PET-MAD-S 1.6 (machine-learned potential) run on VW3CN3 (P3m1) finished: incompressibility = 315 GPa
DFT (PBEsol) run on aluminum nitride (Fm-3m) finished: incompressibility = 263 GPa [experimental value: bulk modulus = 304 GPa (shock compression equation of state)]
PET-MAD-S 1.6 (machine-learned potential) run on In2Ga3AlP6 (Cm) finished: incompressibility = 74 GPa
PET-OMat-S (machine-learned potential) run on Co3Ni2Si10 (Immm) finished: incompressibility = 153 GPa
DFT (PBE) run on inverse perovskite Sc3InN finished: incompressibility = 106 GPa
SevenNet-l3i5 (machine-learned potential) run on Ge2ZrSnO6 (P4/mmm) finished: incompressibility = 166 GPa
MACE-MPA-0 (machine-learned potential) run on VW3Ge4Si4 (Imm2) finished: incompressibility = 190 GPa
PET-OMat-S (machine-learned potential) run on CdMgSSe (P3m1) finished: incompressibility = 48 GPa